Simulation summary

Compound; Space group; Case; Method; Result; experimental value
Cs2S; P63/mmc; -; GW (G0W0@LDA); calculated E_gap 3.80 eV; -
LiSb; P4/mmm, #123; -; vdW-DF; "C13 18.62 GPa; C33 56.29 GPa; C44 4.84 GPa; Poisson's ratio (Hill) 0.363; longitudinal wave speed cL in a polycrystal 3.364 km s⁻¹; transverse sound velocity vt of the polycrystalline aggregate 1.561 km s⁻¹"; -
YSc2In3N6; C2/m; +1% biaxial strain in the (010) plane; DFT (PBEsol); "strain energy Es 2.628 meV/atom; average in-plane stress (tensile positive) 3.775 GPa"; -
HfZrSe4; P-3m1; +2% biaxial strain in the (0001) plane, other dimensions held; PET-OMAD-S+D3(BJ) (machine-learned potential); lowest zone-center optical phonon frequency (negative if imaginary) 32.01 cm^-1; -
Zr3Cl4F2; -; ultrathin sheet, in-plane uniaxial ε = +0.75%, ⊥ shortest lattice translation; HSE06@PBE; E_vac − E_CBM 2.45 eV; -
NbW3S8; Cmcm, #63; -; PBE+D3(BJ); energy per atom referenced to the Pmm2 atomic arrangement -4.293 meV/atom; -
tetragonal ZrO2; -; +3% biaxial strain in (001), no Poisson relaxation; mBJ; calculated lowest direct bandgap 4.653 eV; ZrO2 (tetragonal, P42/nmc): smallest direct gap 5.87 eV (film, nanostructure, 5 nm layers in Al2O3 nanolaminate, Al2O3 absorption subtracted, optical transmission and reflection)
tetragonal SrC2; I4/mmm; +3% uniaxial strain along [110]; PET-OMAD-S (machine-learned potential); cell volume per atom 18.8 Å3/atom; unstrained SrC2 (I4/mmm): volume 19.09 Å³/atom (diffraction)